Simulation summary

WC gives ZrHfLaKO₆ in F4̄3m (remark: doubtful: it includes the strain energy of another functional's geometry) a formation enthalpy of -3.39 eV atom⁻¹. PET-MAD-S 1.6 (machine-learned potential) gives AlGa₆Sb₇ in R3m a formation enthalpy of -0.24 eV atom⁻¹. PBE+D3(BJ) gives VMoS₂Se₂ in P6̄m2 a density of states within about 0.2 eV of the Fermi energy of 0.423 states/eV per atom, a spin polarization around the Fermi energy of -45.04 % and a largest local magnetic moment (spin contribution) of 0.635 Bohr magnetons. optB88-vdW predicts that cubic lead zirconate has a modulus of rigidity (Hill average) of 82.45 GPa, an E_Hill of 211.2 GPa, a c11 of 301.7 GPa, a c12 of 90.01 GPa and a c44 of 69.71 GPa. When it is measured, the C11 is 180.3 GPa (cubic perovskite, single crystal, paraelectric phase, softened close to the antiferroelectric transition temperature, Brillouin light scattering) and the C44 is 71.3 GPa (cubic perovskite, single crystal, paraelectric phase, about 151 K above the antiferroelectric transition, Brillouin light scattering). HSE06@PBE predicts that 3C-silicon carbide (ε_[001] = +1.2%, uniaxial) has a calculated VBM–CBM gap of 2.17 eV. Experiment gives unstrained SiC (3C, F-43m) a band gap of 2.2 eV (bulk). DFT-PBE predicts that NbTaO₅ in P2₁/m has a formation enthalpy of -2.74 eV atom⁻¹. PET-OMat-S (machine-learned potential) gives FeMn₃Si₄ in R3 a volume of 11.4 Å^3/atom. DFT-r2SCAN gives MoZrSr₃O₇ in I4mm (fixed Sr₃TiMoO₇ cell) a density of states within about 0.4 eV of the Fermi energy of 0.216 states/eV per atom. DFT-r2SCAN predicts that AgZrS2 in R3m (on the lattice of LiZrS2) has a density of states within about 0.2 eV of the Fermi energy of 0.358 states/eV per atom and a mean Fermi velocity ⟨vF⟩ of 5.138 10⁵ m/s. PET-OMat-S (machine-learned potential) gives barium iron tantalate in P4/mmm a volume of 13.9 Å^3/atom. DFT-PBE gives hafnium titanate in P2₁/m a volume of 11.0 Å^3/atom. DFT-PBEsol predicts that CaZn2Sb2 in P-3m1 (at 2 GPa) (remark: doubtful) has a density of states within about 0.2 eV of the Fermi energy of 0.046 states/eV per atom. DFT-PBEsol gives ferroelectric LiNbO3 in R3c (started as R3c) (remark: doubtful: it includes the strain energy of another functional's geometry) a total-energy difference E − E_R3̄c of -32.91 meV/atom. DFT-PBEsol predicts that copper iron selenide in P3m1 (+0.75% biaxial strain parallel to (0001)) has a density of states within about 0.2 eV of the Fermi energy of 1.058 states/eV per atom, a mean Fermi velocity ⟨vF⟩ of 1.882 10⁵ m/s, a spin polarization around the Fermi energy of -38.04 % and a largest local magnetic moment (spin contribution) of 3.077 Bohr magnetons. DFT-PBE predicts that Ti₂Zr₃HfN₆ in P3̄m1 (remark: doubtful: it includes the strain energy of another functional's geometry) has a formation enthalpy of -1.69 eV atom⁻¹. rVV10 predicts that Sn₂SSe in Pmn2₁ has a ρ_calc of 5.269 g/cc, an average distance from each atom to its closest neighbor of 2.747 Å, a cell parameter a of 4.157 Å, a unit cell dimension b of 11.70 Å, a cell parameter along the c axis of 4.516 Å and a ⟨dNN⟩ (Sn site, 3-fold coordination) of 2.768 Å. DFT-PBE gives a two-dimensional structure of boron antimonide (biaxial in-plane strain ε = -1%) an energy difference ΔE with respect to the unstrained lattice of 4.839 meV/atom and a mean normal membrane stress (tension positive) of -1.313 N/m. DFT-r2SCAN predicts that defect chalcopyrite CdGa2Se4 in I-4 has a formation enthalpy of -0.75 eV atom⁻¹. GFN1-xTB (tight binding) gives Ge3Si5 in Cm a volume of 22.8 Å^3/atom. PBE+U gives Mn₄Sr₅CO₁₃ in Pm a volume of 13.3 Å^3/atom. DFT-PBEsol gives AlInP₂ in P6̄m2 a ρ_calc of 3.827 g/cc, an average distance from each atom to its closest neighbor of 2.457 Å, a cell parameter a of 4.256 Å, a cell parameter along the c axis of 5.636 Å and a mean first-shell distance at the P site of 2.864 Å. DFT (LDA) gives Na3Ag2 in P4/mmm (at 1 GPa) a density of states within about 0.2 eV of the Fermi energy of 0.268 states/eV per atom. DFT-PBEsol predicts that PdCo₂Fe in Pmmm has a formation enthalpy of 0.07 eV atom⁻¹. DFT-r2SCAN gives BaNb2V2O11 in R-3m a magnetic moment per atom of 0.00 μ_B/atom. DFT-PBEsol predicts that Sn₃HfO₈ in Pmmm has a formation enthalpy of -2.24 eV atom⁻¹. DFT (LDA) gives face-centered cubic palladium a volume of 14.2 Å^3/atom. Experimentally, it has a volume of 14.71 Å³/atom (diffraction). SevenNet-0 (machine-learned potential) gives RuTiSr₂O₆ in I4/m (-2% biaxial strain parallel to (110)) an energy difference ΔE with respect to the unstrained lattice of 9.174 meV/atom and an avg. in-plane stress (+ = tension) of -6.123 GPa. DFT-HSE06 predicts that YIn₂ScN₄ in P3m1 ((112̄0) biaxial strain, ε∥ = +3%, ε⊥ = 0) has a calculated VBM–CBM gap of 1.56 eV. DFT-HSE06 predicts that Al₂PAs in P4̄m2 (shear strain of +3% between the [001] and [110] directions) has a calculated minimum direct energy gap of 2.156 eV. DFT-PBEsol gives Al₂Ni in P3̄m1 a c-axis resistivity–mean free path product of 8.874 10⁻¹⁶ Ω m². DFT-PBE gives CuMnO2 in P-1 (-1.5% uniaxial strain along [001]) a largest local magnetic moment (spin contribution) of 3.552 Bohr magnetons, an energy difference ΔE with respect to the unstrained lattice of 1.265 meV/atom and a tension-positive uniaxial stress of -2.095 GPa. In experiments on unstrained CuMnO2 (triclinic low-temperature crednerite (C-1 setting), P-1), the ordered moment is 3.03 μB (for Mn, 4 K, neutron powder diffraction). DFT-PBE predicts that NbCo₃Li₂O₈ in R3̄m (ε_[11̄00] = -2%, uniaxial) has a volume of 9.8 Å^3/atom.